According to DFT (PBEsol), RbLuTe2 [#166] (remark: without LO-TO splitting) has a maximum zone-center phonon frequency (no LO-TO splitting) of 145 cm^-1.

According to DFT (PBE), YAlN2 [#156] has a direction-averaged hole mass m_h (harmonic mean) of 1.951 m_0.

At the vdW-DF2 level, PtCu [P63/mmc] shows a heat of formation of 0.2 eV/atom.

At the BLYP+D3 level, GaAl2PN2 [#8] shows a V/N of 14 Å^3/atom.

According to DFT-LDA, L12 TaCo3 [Pm-3m] (+2% uniaxial strain along [001], other dimensions held) has a near-Fermi-level density of states (DOS, window half-width ≈ 0.2 eV) of 1.062 states/eV per atom and a ⟨v_F⟩ of 2.481 10⁵ m/s.

According to GW (G₀W₀@PBE), ScAlN2 [#156] has a calculated E_g^dir of 4.537 eV.

According to DFT (PBEsol), K2PdBr4 [P4/mmm] (+3% uniaxial strain along [001]) has a wavenumber of the lowest-lying optical phonon at the Brillouin zone centre (negative if imaginary) of 44.92 cm^-1.

According to MACE-MPA-0+D3(BJ) (machine-learned potential), YSeH [P-6m2] (+1.6% uniaxial strain along [11-20]) has a V/N of 17 Å^3/atom.

At the DFT (PBEsol) level, RhCuAl2 [#123] shows an intrinsic resistivity at 300 K of 10 micro-ohm cm.

At the DFT (PBEsol) level, TiSiC2 [#160] (remark: without LO-TO splitting) shows a maximum zone-center phonon frequency (no LO-TO splitting) of 753 cm^-1.

At the DFT (PBEsol) level, MgZn2O3 [P3m1] shows a Voigt–Reuss–Hill shear modulus of 41.04 GPa, a VRH Young's modulus of 112.0 GPa, an elastic modulus C11 of 214.2 GPa, an elastic modulus C12 of 109.8 GPa and an elastic modulus C13 of 90.85 GPa.

At the SCAN level, ZnO [#216] ((001)-plane biaxial strain: +1.5%) shows an elastic strain energy of 2.176 meV atom⁻¹ and a mean in-plane normal stress in the tension-positive convention of 1.745 GPa.

At the DFT (PBEsol) level, MgZnTe2 [#115] ((001)-plane biaxial strain: -0.5%) shows a conduction-band effective mass of 0.13 m_0.

According to DFT-LDA, cubic BN has a conduction-band effective mass of 0.39 m_0.

At the DFT (PBEsol) level, CaPd [#221] (using the CaCd cell parameters) shows an avg. NN distance r_NN of 3.265 Å and an average of the 8 shortest interatomic distances from the Pd site of 3.265 Å.

When CsCl (Pm-3m) is measured, the volume is 35.04 Å³/atom (diffraction). At the PET-OMAD-S (machine-learned potential) level, B2 CsCl shows a V/N of 34 Å^3/atom.

According to revTPSS, Sr2Bi [I4/mmm] has a heat of formation of -0.8 eV/atom.

At the PET-OMAD-S (machine-learned potential) level, Mg4SiGe [#123] shows a v_t (polycrystal) of 3.876 km/s and a θ_D from elastic constants of 459.8 K.

According to DFT (PBEsol), BaZn [R-3m] has a near-Fermi-level density of states (DOS, window half-width ≈ 0.4 eV) of 0.827 states/eV per atom, a Voigt–Reuss–Hill shear modulus of 16.78 GPa, a VRH Young's modulus of 40.99 GPa, an elastic modulus C11 of 48.57 GPa, an elastic modulus C12 of 13.33 GPa and an elastic modulus C13 of 10.90 GPa.

When Li2CN2 (I4/mmm) at ambient pressure is measured, the volume is 11.78 Å³/atom (diffraction). According to DFT (PBEsol), Li2CN2 [I4/mmm] (at 3 GPa) has a V/N of 11 Å^3/atom.

According to DFT (PBEsol), ZrSiC2 [P3m1] has a wavenumber of the lowest-lying optical phonon at the Brillouin zone centre (negative if imaginary) of 165.5 cm^-1.

Experiment gives unstrained ZnS (zincblende, F-43m) an electron mass of 0.34 m_e (average mass at zone centre). At the optB88-vdW level, zinc-blende ZnS [#216] ((001)-plane biaxial strain: -1.5%) shows a conduction-band effective mass of 0.17 m_0.

In the lab, CdF2 (Fm-3m) at ambient pressure shows a volume of 13.03 Å³/atom (diffraction). According to DFT-LDA, fluorite CdF2 [#225] (under 5 GPa) has a V/N of 12 Å^3/atom.

According to DFT (PBEsol), SrAlSiH [#156] ((0001)-plane biaxial strain: -2.25%) has a strain along the (0001) plane normal of 1.927 %.